DFT results

trigonal Se by MACE-MPA-0+D3(BJ) (machine-learned potential) → volume 28.7 Å³ per atom [experiment: volume 26.10 Å³/atom (diffraction)]
Sc3SbO3 [C2/m] by SevenNet-l3i5 (machine-learned potential) → volume 16.0 Å³ per atom